Simulation summary

1. ordered Sn0.25Ge0.75Se0.75Te0.25 in Pm, #6, +2.4% biaxial strain in (001), no Poisson relaxation: rev-vdW-DF2 conduction-band effective mass 0.24 m0
2. ZrTi2GeO8 in I-42m, #121: r2SCAN meta-GGA ρ 5.280 g/cm^3, average nearest-neighbour interatomic distance 1.867 Å, a-axis lattice constant 4.820 Å, lattice constant c 10.49 Å, average distance from the Ti site to its 4 nearest neighbors 1.917 Å
3. CdCrO2 in R-3m, #166: TM N(E) within ~0.2 eV of E_F 0.382 states/eV per atom, mean Fermi velocity ⟨v_F⟩ 3.434 10⁵ m/s, DOS spin polarization near E_F 65.14 %, maximum spin magnetic moment on a single atom 2.558 μB
4. Mn4HgGaC2 in P-6m2, no spin: GGA-PBEsol N(E) within ~0.2 eV of E_F 1.383 states/eV per atom, energy difference ΔE with respect to the ferromagnetically initialised state 176.6 meV per Mn atom
5. GaIn2N3 in P-4m2, #115: DFT-LDA (remark: doubtful: the gap is so narrow that the bands may be crossed or inverted) computed band gap E_g 0.04 eV
6. Sn4Pd2Ag in R-3m, #166, lattice parameters set to AgCu2Sn4 values: MS1 (remark: doubtful) N(E) within ~0.2 eV of E_F 0.330 states/eV per atom
7. AuRuZr4 in P4/mmm, #123: r2SCAN meta-GGA a-axis lattice constant 3.276 Å, lattice constant c 11.24 Å, ρ 9.125 g/cm^3, average nearest-neighbour interatomic distance 2.910 Å
8. VPd3 in Pm-3m: r²SCAN-L N(E) within ~0.2 eV of E_F 0.977 states/eV per atom, DOS spin polarization near E_F 74.41 %, maximum spin magnetic moment on a single atom 1.537 μB
9. AuSi4Sb2 in C2/m, #12, +2% (001) biaxial strain: r2SCAN meta-GGA distance from antimony to the furthest atom in its first coordination sphere 3.113 Å, out-of-plane strain normal to (001) -1.083 %
10. PdMo3 in Pm-3n, #223: TM V/N 15.3 Å³/atom
11. Au2Ba3P4 in C2/m, #12: HISS V/N 24.7 Å³/atom
12. ordered BeSiP1.5As0.5 in P1, #1, P1 atomic arrangement with 58% mixed pairs: PET-OMat-S+D3(BJ) (machine-learned potential) V/N 16.8 Å³/atom
13. Mg8Ag6AlSn in I4/mmm: r²SCAN+SOC (remark: doubtful: it includes the strain energy of another functional's geometry) ΔE_f -0.15 eV/atom
14. NiMnSe2O8 in P-3m1, #164: MS2 (remark: not the ground state; doubtful: it includes the strain energy of another functional's geometry) ΔE_f -0.90 eV/atom
15. PtU in Cmcm, #63, +2.4% (001) biaxial strain: GGA-PBEsol (remark: doubtful: a label or description may not fit the structure that was computed) a-axis lattice constant 4.535 Å, b-axis length 9.406 Å, lattice constant c 3.833 Å, ρ 17.59 g/cm^3, average nearest-neighbour interatomic distance 2.667 Å, shortest U–neighbor distance in the first coordination shell 2.667 Å [experimental value: PtU (Cmcm): a = 3.703, b = 10.792, c = 4.391 Å (diffraction, on the paper's own axes)]
16. SnBa in Cmcm, #63: r2SCAN meta-GGA mean Fermi velocity ⟨v_F⟩ 3.250 10⁵ m/s, structural energy difference relative to the P63/mmc form -232.4 meV per atom